[DFT (PBEsol)] ordered AlP0.2Sb0.8 (Imm2, orthorhombic): calculated band gap = 0.65 eV
[HSE06+D3(BJ)] HfTa2TiSe8 (Cm, monoclinic), sheet, 2-layer slab: calculated band gap = 0.00 eV
[rev-vdW-DF2] Ir2Ni (Immm, orthorhombic): calculated band gap = 0.00 eV
[HSE06 hybrid DFT] Sn4BiTe5 (I4/m, tetragonal), (110)-oriented surface, film thickness 21.1 Å: calculated band gap = 0.00 eV
[HSE06 hybrid DFT] Rb6Na2Au4Bi3Sb (Cm, monoclinic): calculated band gap = 1.13 eV
[DFT (PBEsol)] ordered In0.8Ga0.2As (Cm, monoclinic): calculated band gap = 0.00 eV; vs observed: In0.8Ga0.2As (alloy, zinc blende, F-43m): band gap 0.52 eV (film, 300 K, photoluminescence)
[DFT (PBEsol)] Ti2WNi (Cmmm, orthorhombic): calculated band gap = 0.00 eV
[HSE06 hybrid DFT] ordered Zr0.2Ti0.8 (I4/m, tetragonal): calculated band gap = 0.00 eV
[r2SCAN meta-GGA] RhPdNiAl (F-43m, cubic), (110)-oriented surface, film thickness 6.3 Å: calculated band gap = 0.00 eV
[DFT (PBEsol)] LiMnIrO6 (P312), (11-20) surface, 5.0 Å film: calculated band gap = 0.45 eV
[r2SCAN meta-GGA] VPd6Cu5 (Cmmm, orthorhombic), (010)-oriented surface, film thickness 11.7 Å: calculated band gap = 0.00 eV
[HSE06+D3(BJ)] GeSeTe (Pmm2, orthorhombic), sheet, 3-layer slab: calculated band gap = 0.00 eV